Calculated properties

In experiments on MgSe (Fm-3m), the bulk modulus is 62.8 GPa (powder, energy-dispersive X-ray diffraction under pressure). r2SCAN+rVV10 gives zinc-blende MgSe (space group F-43m) a bulk modulus of 51 GPa.
PBE predicts that Cu3Be2B2S7 (space group C2) (spin-paired calculation) has a bulk modulus of 99 GPa.
r²SCAN gives LaAuSn (space group P-62m) (spin-paired calculation) a bulk modulus of 67 GPa.
r²SCAN predicts that YCo2B2C (space group I4/mmm) has a bulk modulus of 191 GPa.